When lead zirconium oxide in Amm2, No. 38 (+3% biaxial strain in the (001) plane, other dimensions held) is calculated with PBEsol, the average nearest-neighbour interatomic distance is 2.113 Å, the minimum first-shell coordination distance d_min of Zr is 2.034 Å and the longest Zr bond length in the first coordination shell is 2.249 Å.
We ran LDA on TiNbAlC in P-6m2, No. 187 and found that its electronic DOS in a window of about ±0.2 eV centered on the Fermi energy is 0.335 states/eV per atom.
We ran PBE on ScRuP in P-62m and found that its ΔH_f is -1.2 eV per atom.
We ran PET-MAD-S 1.6 (machine-learned potential) on HfZr3Si4 in Pmm2 (remark: without LO-TO splitting) and found that its highest optical phonon frequency at Γ is 357 cm^-1.
We ran RPBE on Co2AgSn in Fm-3m (remark: not the ground state) and found that its calculated band gap is 0.0 eV.
When Hf2CoNi3Si4 in C222 (-1.5% biaxial strain in the (100) plane) is calculated with SevenNet-l3i5 (machine-learned potential), the elastic strain energy is 5.288 meV atom⁻¹ and the half-trace of the in-plane stress tensor (compression negative) is -4.124 GPa.
We ran PBEsol on mercuric sulfide in P63mc, No. 186 and found that its unit-cell edge length a is 4.165 Å, its c is 20.39 Å, its density is 7.565 g/cm3, its average nearest-neighbour interatomic distance is 2.549 Å, its minimum first-shell coordination distance d_min of Hg is 2.549 Å and its longest Hg bond length in the first coordination shell is 2.556 Å. When HgS (cinnabar, P3121) is measured, the density is 8.1 g/cm³.
We ran vdW-DF-C09 on ordered Zr0.5Ti0.5C in Pmmn, No. 59 and found that its calculated band gap is 0.0 eV.
We ran PBE on Y2ScAlN4 in R-3m (remark: without LO-TO splitting) and found that its highest optical phonon frequency at Γ is 627 cm^-1.
We ran MACE-MPA-0 (machine-learned potential) on ordered Mg0.25Cd0.5Hg0.25S in P1, No. 1 (P1 order with 67% unlike pairs) and found that its cell volume per atom is 26 Å3/atom.
When ordered Sn0.5Ge0.5Te in R3m, No. 160 is calculated with PBE (remark: without LO-TO splitting), the highest optical phonon frequency at Γ is 150 cm^-1.
We ran PBEsol on K2TeOF4 in Cmcm and found that its cell volume per atom is 18 Å3/atom. Experimentally, it has a volume of 17.95 Å³/atom (diffraction).